{"formula": "Nb2AlW12", "sg": "#87", "xc": "PBEsol", "volume [Å³ per atom]": 15.8}
{"formula": "β-W", "xc": "r2SCAN", "volume [Å³ per atom]": 16.1, "observed": "volume 16.42 Å³/atom (diffraction)"}
{"formula": "CrOCl", "sg": "#59", "xc": "rev-vdW-DF2", "volume [Å³ per atom]": 15.8}
{"formula": "Cu2AgInTiSe4", "sg": "#111", "xc": "MACE-MPA-0 (machine-learned potential)", "volume [Å³ per atom]": 26.7}